Task: estimate the PBEsol+U result for the (11-20) facet of ordered ZnSe0.5Te0.5 (P3m1, No. 156) (t_film = 4.1 Å).
Answer: electron affinity χ 3.08 eV

Task: estimate the LDA result for the (110) facet of rock-salt rubidium hydride (Fm-3m, No. 225) (t_film = 12.6 Å).
Answer: electron affinity χ 0.82 eV

Task: estimate the PBE result for the (110) facet of Sc2YN3 (I4/mmm, No. 139) (t_film = 4.6 Å).
Answer: electron affinity χ 2.33 eV

Task: estimate the PBEsol result for the (010) facet of Ga2AlPAs2 (Imm2, No. 44) (t_film = 8.0 Å).
Answer: electron affinity χ 4.14 eV

Task: estimate the PBEsol result for the (010) facet of ordered Ga0.6Al0.4P0.8As0.2 (Cm, No. 8) (t_film = 3.9 Å).
Answer: electron affinity χ 3.83 eV

Task: estimate the PBE result for the (100) facet of CrCS (Pmn21, No. 31) (t_film = 4.3 Å) (remark: doubtful).
Answer: electron affinity χ 4.91 eV

Task: estimate the PBE0@PBE result for the (100) facet of ordered Sn0.5Si0.5O2 (P-421m, No. 113) (t_film = 9.1 Å).
Answer: electron affinity χ 4.50 eV

Task: estimate the PBEsol result for the (11-20) facet of ordered InP0.5As0.5 (R3m, No. 160) (t_film = 10.6 Å).
Answer: electron affinity χ 4.16 eV

Task: estimate the PBE result for a free-standing 2D crystal of diarsenic trisulfide.
Answer: electron affinity χ 3.73 eV

Q: What does PBE give for the (001) facet of rock-salt lead(II) selenide (Fm-3m, No. 225) (t_film = 15.3 Å)?
A: The electron affinity χ is 3.74 eV.
Experiment gives PbSe (Fm-3m) an electron affinity of 4.2 eV.

Task: estimate the PBEsol+D3 result for the (110) facet of chalcopyrite copper gallium disulfide (I-42d, No. 122) (t_film = 5.6 Å).
Answer: electron affinity χ 4.54 eV

Task: estimate the PBEsol result for the (010) surface of AuAlS3 (Cc) (11.3 Å film).
Answer: electron affinity χ 5.38 eV

Q: What does HSE06 give for the (110) facet of sphalerite zinc(II) selenide (t_film = 8.1 Å)?
A: The electron affinity χ is 3.51 eV.
Measurements on it find an electron affinity of 4.12 eV ((110) face, photoemission ionisation energy minus band gap).

Q: What does PBEsol give for the (110) facet of chalcopyrite-type zinc silicon diphosphide (t_film = 7.6 Å)?
A: The electron affinity χ is 4.67 eV.

Q: What does r2SCAN give for the (11-20) facet of PdTeSe (P3m1, No. 156) (t_film = 3.9 Å)?
A: The electron affinity χ is 4.10 eV.

Q: What does PBEsol give for the (110) facet of ordered Sc0.5In0.5N (P4/mmm, No. 123) (t_film = 4.6 Å)?
A: The electron affinity χ is 3.83 eV.

Task: estimate the LDA result for the (100) facet of ordered In0.25Ga0.25Al0.5N (I-4, No. 82) (t_film = 4.5 Å).
Answer: electron affinity χ 3.77 eV

Task: estimate the PBE result for the (11-20) surface of CdZnSe2 (P3m1) (12.4 Å film).
Answer: electron affinity χ 4.20 eV

Q: What does PBE0@PBE give for the (001) facet of aluminum orthophosphate (P21, No. 4) (t_film = 9.0 Å)?
A: The electron affinity χ is 3.11 eV.

Task: estimate the PBEsol result for a (010) surface slab of ordered Hf0.5Zr0.5O2 (~7 Å thick ({100} of the parent tetragonal lattice)).
Answer: electron affinity χ 2.36 eV

Task: estimate the HSE06@PBE result for a sheet of 2H-SnS2 (P-3m1) (2 layers).
Answer: electron affinity χ 4.98 eV
When SnS2 (P-3m1) is measured, the electron affinity is 4.16 eV (single crystal, 300 K, slight surface contamination, possible band bending, XPS and IPES).

Q: What does r2SCAN+D3(BJ)-ATM give for the (001) facet of lithium hexafluorotitanate (P42/mnm, No. 136) (t_film = 13.6 Å)?
A: The electron affinity χ is 3.66 eV.

Q: What does PBE give for the (110) facet of Na2BrF (P4/mmm, No. 123) (t_film = 14.0 Å)?
A: The electron affinity χ is 2.07 eV.

Q: What does PBEsol give for the (0001) facet of Mg2Pt3O8 (R-3m, No. 166) (t_film = 4.8 Å)?
A: The electron affinity χ is 2.78 eV.